DFT results

We ran HSE06 on scheelite-type lithium scandium tetrafluoride and found that its cell volume per atom is 10.5 Å³ per atom.
When Au3Cu in P63/mmc is calculated with SevenNet-l3i5 (machine-learned potential), the cell volume per atom is 16.7 Å³ per atom. As measured, Au3Cu (Pm-3m) has a volume of 15.76 Å³/atom (diffraction).
When ZrS3 (zirconium trisulphide) in P21/m is calculated with rev-vdW-DF2, the cell volume per atom is 20.7 Å³ per atom.
We ran r2SCAN on HfTiMo2W2O18 in I4mm (remark: doubtful: the cells may be in different spin or electronic states, so their differences needn't come from the stated change) and found that its cell volume per atom is 14.6 Å³ per atom.
We ran PET-OMat-S (machine-learned potential) on YCuW2O8 in P-1 and found that its cell volume per atom is 13.5 Å³ per atom. Experimentally, YCuW2O8 (P1) has a volume of 12.59 Å³/atom (diffraction).
When CdAs4 in P21/c is calculated with r2SCAN, the cell volume per atom is 24.6 Å³ per atom.
We ran PBEsol on Pd2Cu4Ag in Cm and found that its cell volume per atom is 13.2 Å³ per atom.
When SrMg2Rh2 in P4/mbm is calculated with PET-MAD-S 1.6 (machine-learned potential), the cell volume per atom is 18.9 Å³ per atom.
When KBr3 (potassium tribromide) in P-1 is calculated with PBEsol, the cell volume per atom is 37.1 Å³ per atom.
When Cd5S3Se2 in Imm2 is calculated with PBEsol, the cell volume per atom is 26.0 Å³ per atom.
When BaCaAl4O8 in Pm is calculated with r2SCAN, the cell volume per atom is 11.3 Å³ per atom.
We ran PBEsol on LaIr2O6 in P-31m and found that its cell volume per atom is 13.4 Å³ per atom.